Formula, Symmetry, Case, Method, Result, experimental value
intermetallic V₂Fe, No. 139, -, v2-sregTM, D(E) averaged from about 0.4 eV below to about 0.4 eV above E_F 0.933 states/eV per atom; electron spin polarization in an energy window around E_F 29.26 %; largest on-site spin moment 0.785 Bohr magnetons, -
Hf2TeSe, Pmc21, -, optB86b-vdW, D(E) averaged from about 0.4 eV below to about 0.4 eV above E_F 0.365 states/eV per atom, -
TaNiP, Pnma, -, DFT-r2SCAN, heat of formation -0.80 eV/atom, -
magnesium zinc sulfide (MgZnS₂), No. 156, superlattice with a 3 + 3 repeat, DFT-HSE06, calculated band gap 3.60 eV, -
Ta2MoFe, P4/mmm, -, HSE12s, D(E) averaged from about 0.4 eV below to about 0.4 eV above E_F 0.640 states/eV per atom; electron spin polarization in an energy window around E_F 2.47 %; largest on-site spin moment 2.905 Bohr magnetons, -
Ga₂ZnSe₂S₂, No. 111, superlattice with a 2 + 2 repeat, DFT-HSE06, electron effective mass m* 0.19 m0, -
bismuth indate, No. 194, -, TASK, calculated band gap 2.19 eV, -
3R-tantalum(IV) sulfide, -, -, SCAN+rVV10, V/N 19.5 Å³/atom, TaS2 (Fmm2): volume 35.06 Å³/atom (diffraction)